{"formula": "La2W4SiGe3C2", "sg": "I4mm", "xc": "GGA-PBEsol", "cell volume per atom [Å3/atom]": 16}
{"formula": "In4NP3", "sg": "Cm", "xc": "r2SCAN+SOC", "cell volume per atom [Å3/atom]": 23}
{"formula": "tetragonal intermetallic Sc3Co2Ni", "sg": "P4/mmm, tetragonal", "xc": "PET-OMat-S (machine-learned potential)", "cell volume per atom [Å3/atom]": 15}
{"formula": "monoclinic CdFO2Sb", "sg": "P21/m, monoclinic", "case": "under biaxial strain of +1% in the (100) plane", "xc": "LDA", "cell volume per atom [Å3/atom]": 15}
{"formula": "GaPSiTe", "sg": "P3m1", "xc": "PET-OMat-S+D3(BJ) (machine-learned potential)", "cell volume per atom [Å3/atom]": 23}
{"formula": "trigonal indium gallium telluride InGaTe", "sg": "P3m1, trigonal", "case": "-2% uniaxial strain parallel to [0001]", "xc": "PET-OMAD-S (machine-learned potential)", "cell volume per atom [Å3/atom]": 26}
{"formula": "Ta", "sg": "Im-3m", "case": "-1.5% biaxial strain in the (111) plane", "observed": "unstrained Ta (Im-3m): volume = 18.06 Å³/atom (diffraction)", "xc": "MS-B86bl", "cell volume per atom [Å3/atom]": 18}
{"formula": "tetragonal BeBi4Ge2Zn", "sg": "I-4, tetragonal", "xc": "SevenNet-l3i5 (machine-learned potential)", "cell volume per atom [Å3/atom]": 31}
{"formula": "rhombohedral intermetallic IrAl4", "sg": "R-3m, rhombohedral", "xc": "LDA", "cell volume per atom [Å3/atom]": 15}
{"formula": "monoclinic Cd2HgMg2SeTe4", "sg": "Cm, monoclinic", "xc": "GGA-PBEsol", "cell volume per atom [Å3/atom]": 33}
{"formula": "tetragonal intermetallic Au2AgZn", "sg": "P4/mmm, tetragonal", "case": "6 GPa", "xc": "HSE", "cell volume per atom [Å3/atom]": 16}
{"formula": "orthorhombic intermetallic ZrZn5", "sg": "Cmmm, orthorhombic", "xc": "r2SCAN+SOC", "cell volume per atom [Å3/atom]": 16}
{"formula": "PbCd3S4", "sg": "Cm", "case": "+3% biaxial strain in the (100) plane", "xc": "MACE-MPA-0 (machine-learned potential)", "cell volume per atom [Å3/atom]": 29}
{"formula": "monoclinic AlAs2B3N2", "sg": "Cm, monoclinic", "xc": "PET-OMat-S (machine-learned potential)", "cell volume per atom [Å3/atom]": 11}
{"formula": "orthorhombic magnesium nickel thorium nitride MgNiTh2N4", "sg": "Pmm2, orthorhombic", "xc": "r²SCAN", "cell volume per atom [Å3/atom]": 15}
{"formula": "orthorhombic barium magnesium oxide BaMg2O3", "sg": "Immm, orthorhombic", "case": "4 GPa", "xc": "r²SCAN", "cell volume per atom [Å3/atom]": 13}
{"formula": "tetragonal intermetallic NbTa3", "sg": "P42/mmc, tetragonal", "xc": "HSEsol+SOC", "cell volume per atom [Å3/atom]": 18}
{"formula": "orthorhombic niobium hafnium carbide Nb2HfC3", "sg": "Immm, orthorhombic", "xc": "r2SCAN+SOC", "cell volume per atom [Å3/atom]": 12}
{"formula": "trigonal strontium calcium zinc silicide SrCaZn2Si2", "sg": "P-3m1, trigonal", "xc": "r²SCAN", "cell volume per atom [Å3/atom]": 22}
{"formula": "Cu2Zn4AlSi", "sg": "P-6m2", "xc": "r²SCAN", "cell volume per atom [Å3/atom]": 14}
{"formula": "monoclinic silver gold sulfide AgAuS2", "sg": "C2/m, monoclinic", "xc": "rVV10", "cell volume per atom [Å3/atom]": 21}
{"formula": "In4NP2As", "sg": "Pmm2", "xc": "HSE03", "cell volume per atom [Å3/atom]": 23}
{"formula": "tetragonal intermetallic LaCu2Zn2", "sg": "I4/mmm, tetragonal", "case": "under biaxial strain of +1% in the (110) plane", "xc": "PET-OMAD-S (machine-learned potential)", "cell volume per atom [Å3/atom]": 18}
{"formula": "BaSrLaRuO6", "sg": "R3", "case": "+3% uniaxial strain along [11-20]", "xc": "HSE", "remark": "not the ground state", "cell volume per atom [Å3/atom]": 15}